{"compound": "AsKSe₂", "space_group": "Cc, #9", "system": "geometry optimized at the r²SCAN+rVV10 level", "method": "DD-r2SCANH with spin-orbit coupling", "calculated bandgap [eV]": 2.74}
{"compound": "Hf₅Sn₃", "space_group": "P6₃/mcm, #193", "method": "OFR2", "lattice parameter a [Å]": 8.359, "lattice parameter c [Å]": 5.662, "observed": "a = 8.391, c = 5.823 Å (diffraction)"}